Task: estimate the DFT-PBEsol result for orthorhombic Y₃Ni₃Sn in Cmcm, no. 63.
Answer: cell volume per atom 19.4 Å^3/atom

Q: What does DFT-r2SCAN give for AlB2-type ZrB₂ (uniaxial strain ∥ [0001]: +2%)?
A: The cell volume per atom is 10.4 Å^3/atom.
Experiment gives unstrained ZrB2 (P6/mmm) a volume of 10.18 Å³/atom (diffraction).